Relaxed structures from a DFT study of Pt on Mg's site in MgAl2O4 (Fd-3m)

They can include metastable forms and reference structures, such as a clean host or a free molecule. Learned potentials proposed many of the starting structures, and made any amorphous part.

A periodic cell (Al24Mg11O48Pt, atomic moments summing to 1.8 μB), relaxed in r2SCAN with forces of up to 0.11 eV/Å left:
84
Lattice="-8.0847 -4.0424 4.0424 -4.0424 4.0424 8.0847 -4.0424 8.0847 -4.0424" pbc="T T T"
Al -4.066 6.051 -1.993
O -5.974 6.159 -1.893
O -9.84 3.92 -0.267
O -4.16 6.159 -0.079
Al -2.041 2.019 0.007
Al -8.015 4.037 -0.036
Al -6.065 6.063 0.02
O -6.009 7.953 -0.044
O -3.944 1.909 0.114
O -6.148 4.151 0.117
O -7.957 5.944 0.117
Mg -7.058 1.008 1.012
Pt -11.116 4.862 1.012
Mg -7.096 9.113 1.024
O -3.968 0.103 1.926
O -10.227 1.938 1.9
O -2.162 1.907 1.921
O -7.965 4.151 1.899
O -6.171 5.945 1.928
Al -10.104 0.008 2.022
Al -4.058 2.026 2.026
Al -6.059 4.043 2.032
Al -8.068 6.063 2.026
O -8.198 -0.099 2.122
Al -2.095 -0.007 2.07
O -5.958 2.137 2.136
O -4.154 3.932 2.132
O -8.188 7.986 2.143
O -9.956 6.219 2.171
O -12.392 3.919 2.287
Mg -9.099 3.051 3.023
Mg -5.058 7.073 3.038
Mg -5.079 -1.046 3.063
O -8.233 -1.865 3.891
O -10.003 -0.101 3.929
O -4.158 2.14 3.935
O -5.953 3.934 3.939
O -8.186 6.176 3.942
O -9.984 7.984 3.938
Al -8.083 0.021 4.043
Al -6.063 2.03 4.046
Al -4.039 4.045 4.033
Al -8.083 8.091 4.043
O -7.975 1.923 4.149
Al -12.16 4.037 4.111
Al -10.102 6.061 4.059
O -6.174 0.123 4.158
O -10.226 4.148 4.158
O -12.011 5.944 4.169
O -6.172 8.201 4.153
O -7.962 10.025 4.165
Mg -11.103 9.112 5.03
Mg -11.112 1.006 5.068
Mg -7.074 5.049 5.055
O -3.909 4.152 5.939
O -7.969 0.12 5.953
O -6.164 1.924 5.962
O -12.013 4.149 5.979
O -10.198 5.945 5.957
O -7.974 8.201 5.955
Al -6.06 0.019 6.067
Al -8.078 2.027 6.06
Al -10.098 4.042 6.063
Al -12.106 6.064 6.06
O -12.172 7.953 6.116
O -9.988 2.137 6.169
O -8.191 3.932 6.176
O -14.018 6.161 6.153
O -5.959 6.176 6.169
Mg -9.065 -1.047 7.047
Mg -5.041 3.063 7.083
Mg -9.089 7.074 7.071
O -8.194 2.138 7.965
O -9.993 3.932 7.969
O -12.208 6.16 7.964
Al -10.104 2.026 8.069
Al -8.091 4.042 8.09
Al -14.121 6.052 8.061
O -10.201 0.103 8.157
O -12.015 1.911 8.182
O -6.185 4.149 8.218
Al -10.058 -0.005 10.031
O -10.206 1.909 9.965
Al -12.12 2.021 10.084

A periodic cell (Al24Mg11O48Pt, charge +4), relaxed in HSE06 with forces of up to 0.26 eV/Å left:
84
Lattice="-8.0847 -4.0424 4.0424 -4.0424 4.0424 8.0847 -4.0424 8.0847 -4.0424" pbc="T T T"
Al -4.027 5.981 -2.103
O -5.899 6.233 -2.009
O -4.111 6.268 -0.25
O -5.896 8.025 -0.209
Al -6 6.106 -0.063
Al -2.192 2.035 0.009
Al -7.919 4.053 -0.012
O -4.022 1.915 0.123
O -9.851 3.795 0.078
O -6.085 4.193 0.074
O -7.885 5.963 0.085
Pt -11.118 5.065 0.485
Mg -7.05 9.099 0.996
Mg -7.058 1.031 1.06
O -3.989 0.134 1.928
O -10.214 1.856 1.877
O -2.187 1.94 1.909
O -12.078 4.105 1.892
O -7.91 4.185 1.877
O -10.183 6.034 1.893
O -6.09 5.991 1.868
Al -2.108 0.038 1.978
Al -4.082 2.032 2.021
Al -6.02 4.087 1.992
Al -7.972 6.067 1.958
O -8.251 7.929 2.044
O -4.111 3.982 2.084
O -8.195 -0.125 2.163
O -5.948 2.2 2.154
O -6.281 -2.222 2.647
Mg -9.132 3.101 2.949
Mg -4.981 7.04 3.051
Mg -4.99 -0.897 3.185
O -8.27 6.133 3.819
O -10.044 7.923 3.83
O -10.02 -0.106 3.901
O -5.883 4.022 3.949
Al -4.026 4.057 3.884
Al -8.12 0.19 4.036
O -4.133 2.209 3.968
Al -12.108 4.098 4.044
Al -10.158 6.048 4.041
Al -8.11 8.024 3.983
O -8.351 -1.754 4.134
O -8 2.032 4.134
Al -6.07 2.119 4.053
O -10.24 4.182 4.124
O -12.045 5.981 4.149
O -6.171 8.095 4.132
O -7.955 9.908 4.113
O -6.221 0.219 4.156
Mg -11.142 1.067 4.942
Mg -7.122 5.064 5.036
Mg -11.12 9.086 5.029
O -8.017 0.189 5.938
O -12.029 4.159 5.941
O -10.242 5.965 5.933
O -7.988 8.134 5.901
Al -6.108 0.102 6.014
O -6.204 1.985 5.957
Al -8.101 2.096 6.04
Al -10.129 4.074 6.038
Al -6.088 8.043 6.045
O -10.04 2.143 6.118
Al -12.125 6.061 6.062
Al -14.096 8.044 6.101
O -8.249 3.967 6.194
O -5.951 6.141 6.208
O -14.044 6.188 6.207
O -12.244 7.996 6.206
Mg -9.11 7.057 7.037
Mg -9.111 -0.986 7.053
Mg -5.152 2.97 7.215
Al -10.11 2.03 7.917
O -8.262 2.124 7.994
O -10.063 3.885 8.002
O -12.224 6.175 7.976
Al -8.16 4.049 8.102
Al -14.13 5.897 8.074
O -6.262 4.187 8.208
O -10.253 0.167 8.327
O -11.951 1.862 8.339
Al -12.179 2.07 10.144
O -11.912 0.223 10.726

A periodic cell (Al24Mg11O48Pt, charge +3, net moment 1 μB), relaxed in HSE06 with forces of up to 0.35 eV/Å left:
84
Lattice="-8.0847 -4.0424 4.0424 -4.0424 4.0424 8.0847 -4.0424 8.0847 -4.0424" pbc="T T T"
Al -4.02 6.024 -2.117
O -5.906 6.231 -2.012
O -4.121 6.265 -0.25
O -5.903 8.025 -0.206
Al -6.008 6.101 -0.065
Al -2.182 2.066 0.021
Al -7.926 4.02 -0.003
O -4.024 1.924 0.127
O -9.81 3.763 0.072
O -6.084 4.185 0.079
O -7.885 5.946 0.077
Pt -11.12 5.059 0.428
Mg -7.048 9.095 1
Mg -7.048 1.024 1.069
O -3.983 0.136 1.934
O -10.208 1.853 1.875
O -2.204 1.954 1.922
O -12.124 4.064 1.883
O -7.896 4.169 1.887
O -6.102 5.99 1.869
O -10.127 6.073 1.888
Al -8.019 6.054 1.948
Al -2.074 0.048 1.971
Al -4.081 2.033 2.03
Al -6.025 4.091 2
O -8.246 7.932 2.041
O -4.117 3.991 2.1
O -8.203 -0.114 2.165
O -5.945 2.199 2.167
O -6.276 -2.219 2.636
Mg -9.13 3.091 2.94
Mg -4.987 7.043 3.047
Mg -4.985 -0.899 3.193
O -8.261 6.135 3.822
O -10.041 7.926 3.833
O -10.06 -0.074 3.896
Al -4.027 4.061 3.9
O -4.135 2.212 3.983
O -5.884 4.02 3.965
Al -12.109 4.093 4.016
Al -10.149 6.046 4.01
Al -8.106 8.032 3.978
O -8.383 -1.719 4.137
Al -8.149 0.175 4.05
O -8.007 2.028 4.141
Al -6.078 2.111 4.064
O -10.238 4.176 4.108
O -12.038 5.974 4.134
O -6.168 8.104 4.131
O -7.944 9.914 4.098
O -6.231 0.218 4.152
Mg -11.16 1.079 4.95
Mg -7.127 5.07 5.04
Mg -11.112 9.083 5.028
O -12.021 4.147 5.927
O -10.227 5.956 5.917
O -7.999 8.151 5.889
Al -6.116 0.06 6.009
O -8.028 0.203 5.951
O -6.204 1.973 5.964
Al -8.099 2.088 6.049
Al -10.126 4.069 6.028
O -10.044 2.143 6.126
Al -12.109 6.048 6.057
Al -14.083 8.037 6.128
Al -6.102 8.06 6.051
O -8.247 3.962 6.197
O -14.029 6.178 6.197
O -5.967 6.155 6.206
O -12.227 7.983 6.196
Mg -9.108 7.063 7.027
Mg -9.112 -0.984 7.055
Mg -5.155 2.97 7.218
Al -10.113 2.031 7.926
O -8.263 2.129 8.005
O -10.057 3.884 8.007
O -12.181 6.135 7.958
Al -8.155 4.057 8.11
Al -14.102 5.914 8.079
O -6.266 4.201 8.202
O -10.253 0.169 8.341
O -11.956 1.869 8.354
Al -12.192 2.082 10.174
O -11.917 0.221 10.714

A periodic cell (Al24Mg11O48Pt, charge +2, net moment 2 μB), relaxed in HSE06:
84
Lattice="-8.0847 -4.0424 4.0424 -4.0424 4.0424 8.0847 -4.0424 8.0847 -4.0424" pbc="T T T"
Al -4.026 6.026 -2.031
O -5.918 6.206 -1.927
O -10.003 4 -0.098
O -4.125 6.214 -0.143
O -5.928 7.996 -0.128
Al -2.129 1.997 -0.023
Al -8.018 4.066 0.004
Al -6.035 6.083 -0.012
O -3.97 1.894 0.109
O -6.144 4.176 0.1
O -7.958 5.967 0.12
Mg -7.085 1.006 1.006
Pt -11.115 5.254 1.008
Mg -7.068 9.098 1.016
O -3.949 0.102 1.905
O -10.212 1.913 1.911
O -2.134 1.901 1.885
O -7.94 4.159 1.907
O -6.124 5.961 1.896
Al -2.079 0.011 2.01
Al -4.06 2.007 2.019
Al -6.037 4.031 2.013
Al -7.97 6.056 2.034
O -8.19 -0.146 2.149
O -5.962 2.117 2.132
O -4.145 3.911 2.112
O -12.22 4 2.12
O -8.213 7.949 2.124
O -9.899 6.024 2.224
Mg -5.049 -1.022 3.013
Mg -9.093 3.059 3.029
Mg -5.04 7.078 3.032
O -8.29 -2.072 3.833
O -9.973 -0.146 3.933
O -4.159 2.108 3.925
O -5.945 3.928 3.918
O -8.184 6.176 3.938
O -9.999 7.949 3.909
Al -8.101 0.082 4.022
Al -6.059 2.035 4.028
Al -4.041 4.019 4.014
Al -8.077 8.075 4.045
Al -12.118 4.066 4.105
O -6.199 0.044 4.172
O -7.971 1.922 4.151
O -10.215 4.159 4.183
O -12.002 5.966 4.165
Al -10.088 6.056 4.152
O -6.17 8.186 4.152
O -7.969 9.998 4.153
Mg -11.117 1.006 5.038
Mg -7.074 5.027 5.049
Mg -11.106 9.098 5.054
O -7.951 0.045 5.924
O -6.18 1.922 5.942
O -3.933 4.139 5.921
O -12.022 4.176 5.979
O -10.226 5.96 5.998
O -7.97 8.186 5.952
Al -6.048 0.085 6.074
Al -8.095 2.034 6.064
Al -10.109 4.031 6.086
Al -12.134 6.083 6.087
Al -6.064 8.069 6.058
O -9.991 2.116 6.16
O -8.204 3.927 6.177
O -14.049 6.205 6.204
O -5.962 6.168 6.161
O -12.25 7.996 6.195
Mg -9.11 -1.022 7.073
Mg -5.052 3.045 7.07
Mg -9.09 7.078 7.082
O -8.198 2.108 7.964
O -10.01 3.911 7.978
O -12.265 6.214 7.998
Al -10.103 2.007 8.062
Al -8.108 4.019 8.082
Al -14.153 6.026 8.097
O -10.217 0.102 8.173
O -12.013 1.894 8.153
O -6.202 4.14 8.189
Al -10.112 0.011 10.043
O -10.238 1.901 9.989
Al -12.145 1.997 9.994

A periodic cell (Al24Mg11O48Pt, charge +1, net moment 3 μB), relaxed in HSE06:
84
Lattice="-8.0847 -4.0424 4.0424 -4.0424 4.0424 8.0847 -4.0424 8.0847 -4.0424" pbc="T T T"
Al -4.048 6.007 -2.018
O -5.955 6.166 -1.91
O -9.957 3.887 -0.153
O -4.153 6.169 -0.113
O -5.955 7.967 -0.111
Al -2.073 2.019 -0.007
Al -8.035 4.033 -0.008
Al -6.06 6.059 -0.003
O -3.946 1.902 0.113
O -6.161 4.15 0.108
O -7.977 5.945 0.111
Mg -7.07 1.006 1.008
Pt -11.118 5.047 1.007
Mg -7.077 9.094 1.004
O -3.949 0.104 1.91
O -10.222 1.906 1.903
O -2.132 1.898 1.903
O -7.976 4.156 1.901
O -6.161 5.949 1.905
Al -2.076 -0.011 2.025
Al -4.053 2.018 2.023
Al -6.056 4.035 2.022
Al -8.035 6.065 2.022
O -8.198 -0.115 2.126
O -5.958 2.13 2.13
O -4.151 3.924 2.125
O -8.195 7.972 2.131
O -12.278 3.887 2.168
O -9.959 6.211 2.166
Mg -5.063 -1.017 3.033
Mg -9.1 3.035 3.025
Mg -5.048 7.064 3.029
O -8.235 -1.875 3.89
O -9.999 -0.115 3.927
O -4.155 2.128 3.929
O -5.951 3.934 3.926
O -8.197 6.169 3.928
O -9.994 7.972 3.93
Al -8.091 0.051 4.033
Al -6.063 2.03 4.036
Al -4.044 4.033 4.029
Al -8.086 8.074 4.039
O -7.975 1.925 4.15
Al -12.133 4.033 4.09
O -10.223 4.156 4.149
O -12.014 5.945 4.148
Al -10.102 6.065 4.09
O -6.181 0.11 4.155
O -6.175 8.174 4.15
O -7.97 9.991 4.155
Mg -7.075 5.044 5.049
Mg -11.121 9.094 5.047
Mg -11.116 1.006 5.055
O -7.97 0.11 5.943
O -6.176 1.925 5.949
O -3.925 4.151 5.95
O -12.017 4.15 5.964
O -10.22 5.949 5.964
O -7.975 8.174 5.95
Al -6.06 0.051 6.065
Al -8.089 2.03 6.062
Al -10.103 4.035 6.069
Al -12.128 6.059 6.065
Al -6.063 8.073 6.061
O -9.995 2.131 6.167
O -8.199 3.934 6.174
O -14.035 6.166 6.17
O -5.953 6.167 6.171
O -12.236 7.967 6.17
Mg -9.092 -1.017 7.061
Mg -5.051 3.034 7.074
Mg -9.096 7.064 7.077
O -8.196 2.128 7.97
O -10 3.924 7.974
O -12.238 6.169 7.972
Al -10.102 2.018 8.072
Al -8.096 4.033 8.081
Al -14.143 6.007 8.077
O -10.215 0.104 8.176
O -12.012 1.902 8.179
O -6.175 4.151 8.2
Al -10.1 -0.011 10.049
O -10.222 1.898 9.993
Al -12.132 2.019 10.052

A periodic cell (Al24Mg11O48Pt, net moment 2 μB), relaxed in HSE06:
84
Lattice="-8.0847 -4.0424 4.0424 -4.0424 4.0424 8.0847 -4.0424 8.0847 -4.0424" pbc="T T T"
Al -4.038 6.064 -2.023
O -5.958 6.177 -1.905
O -9.955 3.905 -0.15
O -4.152 6.181 -0.105
O -5.952 7.98 -0.105
Al -2.092 2.017 -0.044
Al -8.062 4.049 0.004
Al -6.055 6.071 0
O -3.962 1.895 0.103
O -6.159 4.157 0.111
O -7.961 5.956 0.129
Mg -7.071 1.008 0.996
Pt -11.113 5.234 1.009
Mg -7.066 9.101 1.011
O -3.947 0.092 1.908
O -10.216 1.92 1.907
O -2.145 1.902 1.889
O -7.943 4.152 1.92
O -6.143 5.949 1.916
Al -2.041 -0.002 2.015
Al -4.051 2.001 2.018
Al -6.052 4.026 2.017
Al -10.079 8.1 2.044
O -8.208 -0.102 2.103
O -5.953 2.112 2.129
O -4.151 3.91 2.122
Al -8.012 6.068 2.06
O -8.169 7.991 2.146
O -12.273 3.905 2.165
O -9.841 6.184 2.28
Mg -5.061 -1.04 3.035
Mg -9.108 3.054 3.014
Mg -5.053 7.088 3.035
O -8.347 -1.911 3.777
O -10.02 -0.102 3.914
O -4.156 2.11 3.923
O -5.948 3.91 3.924
Al -8.11 0.011 4.013
Al -6.065 2.006 4.037
Al -4.04 4.018 4.026
O -8.137 6.201 3.985
O -9.977 7.99 3.953
O -7.979 1.905 4.144
Al -12.119 4.049 4.06
Al -10.062 6.068 4.11
Al -8.069 8.099 4.053
O -6.165 8.217 4.146
O -6.185 0.078 4.16
O -10.203 4.152 4.178
O -11.993 5.956 4.16
O -7.968 10.006 4.154
Mg -7.074 5.012 5.048
Mg -11.127 1.008 5.051
Mg -11.112 9.1 5.056
O -7.963 0.078 5.937
O -3.94 4.143 5.919
O -6.17 1.906 5.953
O -12.011 4.157 5.962
O -10.206 5.949 5.979
Al -6.074 8.095 6.048
O -7.977 8.217 5.957
Al -8.086 2.006 6.058
Al -10.105 4.026 6.07
Al -12.122 6.07 6.067
O -6.008 6.195 6.114
O -9.994 2.112 6.169
O -8.199 3.91 6.174
O -14.027 6.178 6.165
O -12.227 7.98 6.17
Mg -9.088 -1.04 7.061
Mg -5.037 3.051 7.086
Mg -9.088 7.088 7.069
O -8.2 2.109 7.967
O -10.001 3.91 7.971
O -12.226 6.18 7.97
Al -10.105 2 8.072
Al -8.097 4.018 8.082
Al -14.145 6.064 8.085
O -10.214 0.092 8.175
O -12.019 1.895 8.161
O -6.205 4.143 8.182
O -10.233 1.902 9.978
Al -12.167 2.016 10.032
Al -10.107 -0.002 10.082

A periodic cell (Al24Mg11O48Pt, charge -1, net moment 1 μB), relaxed in HSE06:
84
Lattice="-8.0847 -4.0424 4.0424 -4.0424 4.0424 8.0847 -4.0424 8.0847 -4.0424" pbc="T T T"
Al -4.035 6.09 -2.051
Al -6.057 8.078 -2.02
O -5.964 6.148 -1.926
O -9.762 3.748 -0.12
O -4.155 6.159 -0.114
O -5.968 7.966 -0.101
Al -2.089 2.066 0.009
Al -7.97 3.996 -0.019
Al -6.039 6.068 -0.018
O -3.962 1.917 0.115
O -6.114 4.137 0.107
O -7.912 5.927 0.094
Pt -10.983 5.173 0.491
Mg -7.015 0.997 1.017
Mg -7.062 9.105 0.993
O -3.963 0.093 1.93
O -10.199 1.89 1.879
O -2.174 1.918 1.918
O -7.915 4.145 1.9
O -6.145 5.952 1.903
Al -4.049 2.007 2.043
Al -6.031 4.056 2.026
Al -8.066 6.062 1.99
O -8.192 -0.08 2.109
O -5.939 2.15 2.143
O -4.137 3.937 2.139
O -9.941 6.228 2.129
O -8.17 7.99 2.107
O -12.304 3.874 2.172
Mg -9.121 3.073 2.958
Mg -5.024 7.081 3.001
Mg -5.119 -1.086 3.107
O -10.072 -0.028 3.893
O -4.145 2.153 3.944
O -5.925 3.955 3.939
O -8.174 6.181 3.906
O -9.98 7.989 3.906
O -8.38 -1.687 3.966
Al -8.123 0.11 4.034
Al -12.119 4.041 3.991
Al -4.012 4.052 4.035
Al -10.096 6.06 3.992
Al -8.078 8.089 4.011
O -6.184 0.183 4.141
O -7.979 1.981 4.138
Al -6.051 2.059 4.052
O -10.199 4.155 4.128
O -11.998 5.954 4.127
O -6.153 8.171 4.128
O -7.939 9.985 4.117
Mg -7.068 5.066 5.035
Mg -11.103 9.104 5.016
Mg -11.136 1.042 5.064
O -7.971 0.176 5.944
O -11.99 4.141 5.911
O -10.182 5.952 5.907
O -7.975 8.198 5.911
Al -6.052 0.022 6.04
O -6.151 1.958 5.958
Al -10.087 4.052 6.03
O -3.888 4.179 5.953
Al -12.088 6.045 6.026
Al -14.083 8.077 6.031
Al -8.061 2.062 6.059
O -13.995 6.157 6.139
O -12.179 7.957 6.132
Al -6.076 8.095 6.051
O -9.981 2.147 6.157
O -8.183 3.955 6.166
O -5.96 6.19 6.16
Mg -9.049 -1.037 7.007
Mg -9.078 7.077 7.033
Mg -5.011 3.085 7.112
O -9.981 3.935 7.943
O -12.131 6.096 7.918
Al -10.086 2.023 8.046
O -8.178 2.146 7.951
Al -8.088 4.042 8.097
Al -14.088 5.996 8.063
O -10.184 0.096 8.161
O -12.004 1.915 8.176
O -6.198 4.178 8.193
O -10.183 1.925 9.902
Al -12.115 2.06 10.098

A periodic cell (Al24Mg11O48Pt, charge -2), relaxed in HSE06 with forces of up to 0.15 eV/Å left:
84
Lattice="-8.0847 -4.0424 4.0424 -4.0424 4.0424 8.0847 -4.0424 8.0847 -4.0424" pbc="T T T"
Al -4.024 6.089 -2
Al -6.106 8.038 -1.993
O -5.974 6.131 -1.868
O -9.936 3.867 -0.186
O -4.139 6.149 -0.074
O -5.974 7.963 -0.079
Al -2.103 1.909 -0.026
Al -8.113 4.054 -0.007
Al -6.063 6.064 0.006
O -3.993 1.888 0.107
O -6.188 4.158 0.112
O -7.966 5.968 0.124
Mg -7.083 9.143 0.98
Mg -7.09 0.975 1.06
O -2.205 1.846 1.897
O -7.971 4.183 1.917
O -6.167 5.965 1.912
O -4.066 0.075 1.979
O -10.16 1.873 1.957
Al -4.088 1.974 2.016
Al -6.069 4.05 1.998
Al -8.062 6.106 2.023
Al -10.063 -0.026 2.054
O -5.985 2.159 2.124
O -4.156 3.923 2.062
O -8.126 -0.225 2.224
O -12.302 3.867 2.181
O -9.899 6.321 2.217
O -8.122 8.045 2.181
Mg -9.097 3.072 3.02
Mg -5.049 7.097 3.009
Mg -5.241 -1.094 3.152
O -8.551 -2.707 3.566
O -4.134 2.154 3.869
O -5.932 3.977 3.889
Al -3.962 4.011 3.934
O -8.174 6.214 3.943
O -9.893 -0.225 3.991
Al -12.123 4.054 4.004
O -9.936 8.045 3.995
Al -6.028 2.124 4.081
O -10.199 4.183 4.145
Al -10.093 6.106 4.054
Al -8.037 8.123 4.08
Al -7.945 -0.002 4.172
O -6.041 0.316 4.234
O -7.949 1.965 4.168
O -11.992 5.968 4.151
O -6.121 8.218 4.177
O -7.932 10.019 4.185
Pt -7.231 -2.25 4.887
Mg -11.057 0.975 5.027
Mg -7.103 5.032 5.013
Mg -11.137 9.143 5.034
O -3.842 4.013 5.744
O -12.005 4.158 5.929
O -10.204 5.964 5.95
O -6.1 2.092 6.017
Al -10.119 4.05 6.048
Al -14.11 8.038 6.01
O -7.939 8.218 5.996
Al -5.982 0.162 6.135
O -7.883 0.316 6.075
Al -8.036 2.124 6.089
O -9.993 2.159 6.132
O -13.985 6.131 6.143
Al -12.11 6.064 6.053
O -6.05 6.209 6.067
O -12.196 7.963 6.143
O -8.228 3.977 6.185
Mg -8.965 -1.094 6.877
Mg -9.108 7.097 7.068
Mg -4.913 3.29 7.204
Al -10.101 1.975 8.029
O -8.248 2.154 7.983
O -10.055 3.923 7.961
O -12.191 6.149 7.978
O -10.138 0.075 8.051
O -12.01 1.888 8.124
Al -14.116 6.089 8.093
Al -8.183 4.01 8.155
O -6.373 4.013 8.275
O -10.219 1.846 9.912
Al -12.143 1.908 10.014

A periodic cell (Al24Mg11O48Pt, charge +4), relaxed in HSE06 with forces of up to 0.26 eV/Å left:
84
Lattice="-8.0847 -4.0424 4.0424 -4.0424 4.0424 8.0847 -4.0424 8.0847 -4.0424" pbc="T T T"
Al -4.037 5.962 -2.118
O -5.902 6.235 -2.017
O -4.115 6.28 -0.271
O -5.89 8.027 -0.223
Al -6.001 6.101 -0.071
Al -2.194 2.064 0.022
Al -7.916 4.023 0.001
O -4.027 1.917 0.136
O -9.825 3.775 0.084
O -6.079 4.193 0.081
O -7.88 5.956 0.083
Pt -11.12 5.064 0.402
Mg -7.043 9.101 0.994
Mg -7.049 1.021 1.069
O -12.063 4.123 1.818
O -10.196 6.009 1.822
O -4.002 0.134 1.934
O -10.226 1.863 1.876
O -2.188 1.937 1.922
O -7.905 4.19 1.886
O -6.075 5.996 1.866
Al -7.946 6.072 1.95
Al -2.135 0.034 1.974
Al -4.085 2.036 2.03
Al -6.013 4.09 1.999
O -8.251 7.927 2.035
O -4.109 3.988 2.093
O -8.204 -0.116 2.173
O -5.949 2.203 2.161
O -6.284 -2.227 2.661
Mg -9.131 3.095 2.944
Mg -4.972 7.041 3.064
Mg -4.991 -0.896 3.201
O -8.275 6.133 3.802
O -10.045 7.913 3.813
O -10.055 -0.079 3.897
Al -4.024 4.059 3.893
O -4.135 2.21 3.976
O -5.884 4.025 3.955
Al -8.104 8.026 3.975
O -8.372 -1.734 4.141
Al -8.15 0.189 4.05
O -8.006 2.034 4.143
Al -6.078 2.122 4.052
Al -12.108 4.099 4.054
O -10.24 4.181 4.112
O -12.041 5.978 4.144
Al -10.155 6.045 4.051
O -6.171 8.093 4.137
O -7.952 9.907 4.102
O -6.23 0.222 4.157
Mg -11.157 1.083 4.944
Mg -7.127 5.068 5.037
Mg -11.119 9.078 5.025
O -8.012 0.19 5.949
O -12.024 4.148 5.937
O -10.23 5.958 5.928
O -8.002 8.129 5.889
Al -6.103 0.127 6.008
O -6.205 1.996 5.959
Al -8.104 2.096 6.046
Al -10.127 4.067 6.039
O -10.043 2.143 6.125
Al -12.112 6.049 6.072
Al -14.078 8.029 6.118
Al -6.101 8.05 6.055
O -8.251 3.966 6.195
O -5.964 6.146 6.213
O -14.032 6.176 6.21
O -12.23 7.986 6.211
Mg -9.11 7.054 7.043
Mg -9.111 -0.983 7.057
Mg -5.159 2.973 7.225
Al -10.108 2.027 7.924
O -8.259 2.126 7.998
O -10.059 3.881 8.005
O -12.191 6.144 7.969
Al -8.162 4.053 8.103
Al -14.103 5.898 8.083
O -6.266 4.198 8.211
O -10.252 0.166 8.344
O -11.949 1.862 8.358
Al -12.196 2.084 10.164
O -11.909 0.225 10.74

A periodic cell (Al24Mg11O48Pt, charge +4), relaxed in DD-RSH-CAM with forces of up to 0.17 eV/Å left:
84
Lattice="-8.0847 -4.0424 4.0424 -4.0424 4.0424 8.0847 -4.0424 8.0847 -4.0424" pbc="T T T"
Al -4.023 5.968 -2.098
O -5.89 6.24 -2.002
O -4.111 6.274 -0.252
O -5.886 8.025 -0.216
Al -5.996 6.109 -0.064
Al -2.199 2.03 0.006
Al -7.913 4.06 -0.013
O -4.019 1.908 0.123
O -9.88 3.815 0.052
O -6.091 4.199 0.075
O -7.878 5.965 0.092
Pt -11.118 5.073 0.494
Mg -7.054 9.104 0.993
Mg -7.064 1.033 1.052
O -3.987 0.136 1.928
O -10.218 1.849 1.873
O -2.194 1.936 1.898
O -12.066 4.117 1.873
O -7.909 4.191 1.867
O -10.203 6.016 1.872
O -6.089 5.984 1.865
Al -2.119 0.04 1.978
Al -4.082 2.031 2.014
Al -6.022 4.082 1.987
Al -7.954 6.067 1.961
O -4.118 3.981 2.079
O -8.258 7.92 2.051
O -8.191 -0.13 2.168
O -5.943 2.2 2.153
O -6.28 -2.226 2.669
Mg -9.13 3.101 2.953
Mg -4.986 7.042 3.051
Mg -4.991 -0.898 3.188
O -8.279 6.135 3.814
O -10.044 7.914 3.823
O -10 -0.124 3.905
O -5.88 4.016 3.936
Al -4.027 4.06 3.866
Al -8.112 0.197 4.034
Al -6.067 2.12 4.049
O -4.135 2.216 3.955
Al -8.112 8.019 3.987
O -8.333 -1.781 4.099
O -7.992 2.028 4.135
Al -12.108 4.099 4.063
O -10.246 4.191 4.132
Al -10.16 6.05 4.065
O -6.176 8.096 4.138
O -7.956 9.898 4.122
O -6.219 0.226 4.164
O -12.042 5.978 4.16
Mg -11.132 1.06 4.938
Mg -7.117 5.06 5.036
Mg -11.124 9.091 5.029
O -8.009 0.195 5.926
O -12.025 4.166 5.947
O -10.248 5.963 5.941
O -7.982 8.133 5.903
Al -6.108 0.12 6.017
O -6.205 1.987 5.957
Al -8.101 2.095 6.036
Al -10.128 4.074 6.041
O -10.039 2.148 6.117
Al -12.13 6.065 6.072
Al -14.101 8.047 6.104
Al -6.081 8.041 6.05
O -8.253 3.961 6.194
O -5.945 6.144 6.211
O -14.046 6.193 6.215
O -12.253 7.997 6.213
Mg -9.104 -0.992 7.045
Mg -9.109 7.058 7.043
Mg -5.148 2.974 7.221
Al -10.112 2.03 7.903
O -8.27 2.128 7.984
O -10.058 3.882 7.995
O -12.244 6.194 7.981
Al -8.163 4.046 8.101
Al -14.137 5.888 8.078
O -6.27 4.187 8.214
O -10.262 0.173 8.333
O -11.946 1.857 8.348
Al -12.174 2.067 10.155
O -11.906 0.225 10.749
